Simulation summary

* beta-Si3N4, point defect C_i: r2SCAN, against HSE06's band edges donor transition level below the conduction band minimum 3.47 eV
* Sc8Ga4C3N [R-3m], no spin: r2SCAN crystal density 4.28 g/cm^3, E_coh per atom 5.28 eV per atom, D(EF) 0.231 per eV per atom
* AgIn2AsS2 [I-4m2]: r2SCAN+rVV10 formation energy -0.5 eV per atom
* Li4Mg [R-3m]: r2SCAN shear modulus 9 GPa, Young's modulus 23 GPa [measured: Li4Mg (alloy, Im-3m): shear modulus 6.6 GPa (298 K, Hill average of elastic constants measured by nanoindentation), Young's modulus 17.8 GPa (298 K, Hill average of elastic constants measured by nanoindentation)]
* lisitsynite (KSi2BO6): r2SCAN magnetization M 0.0 Bohr magnetons per atom
* Zr2CuGe2 [C2/m]: r2SCAN magnetization M 0.0 Bohr magnetons per atom
* Ni2SiO4 [Pnma]: r2SCAN+U+rVV10 crystal density 4.94 g/cm^3, formation energy ΔEcp relative to the most competing phases 10 meV/atom [measured: density 4.917 g/cm³ (olivine, 298 K, X-ray diffraction)]
* Sb4SiSe7 [P-3m1], (0001) surface plane: r2SCAN+rVV10 specific surface energy 0.2 J/m²
* Lu2CdS4 [Fd-3m]: r2SCAN r2SCAN electronic dielectric constant 5.65
* LaNi3In6 [Pmmn]: r2SCAN magnetization M 0.0 Bohr magnetons per atom
* ordered CuGaSe1.5S0.5 [C2]: DD-RSH-CAM with spin-orbit coupling calculated energy band gap 2.1 eV [measured: CuGaSe1.5S0.5 (alloy, I-42d): optical gap 1.67 eV (absorption)]
* Ba2Ta2O7 [Cmcm], (001) surface plane: r2SCAN (remark: with the H2O split) Ead for H2O adsorption -2.19 eV